| formula | method | V/N [Å3/atom] | experimental value |
|---|---|---|---|
| tetragonal perovskite lead titanate | PBE | 14 | volume = 12.67 Å³/atom (158 K, diffraction) |